Computed values

compound  symmetry  system  method  remark  result  lab value
Ba2LaRuO6  P-1  -0.5% (100) biaxial strain  r²SCAN  not the ground state  largest spin moment on one atom 1.817 μB; energy relative to the unstrained cell 0.418 meV/atom; mean in-plane stress, positive in tension -0.846 GPa  unstrained Ba2LaRuO6 (P-1): ordered moment 1.96 μB (powder, for Ru, neutron diffraction)
ordered BaS0.25Se0.75  P4/mmm  -  LDA  -  volume 34 Å³/atom  -
ZnHfO3  R-3  -  HSE06  -  mean electron mass 0.41 m_e  -
FeCoNi2  P4/mmm  -  HISS  doubtful: it relaxed to a cell whose proportions differ from the given one's by over 8%  net moment 1.6 μB/atom  -
ordered Hf0.5Zr0.5Au  P4mm  -  r²SCAN  -  resistivity from phonons at 300 K (in the basal plane) 14.52 μΩ cm; resistivity from phonons at 300 K (along c) 24.99 μΩ cm; electron-phonon coupling constant λ 0.266; electrons' mean free path at 300 K 8.881 nm  -
SnSi5C6  P3m1  -  PET-OMat-S+D3(BJ) (machine-learned potential)  -  bulk modulus 195 GPa  -
CaMgPO4F  C2/c  +2.25% shear strain between [100] and [010]  PBEsol  -  lowest optical phonon at the zone centre (negative if imaginary) 62.68 cm⁻¹; mean electronic relative permittivity 2.786; long-wavelength refractive index (mean over directions) 1.669  unstrained CaMgPO4F (isokite, C2/c): refractive index 1.594 (at 589 nm, monoclinic)
Ag4CuAu3As4  I-42m  -  MACE-MPA-0 (machine-learned potential)  -  volume 19 Å³/atom  -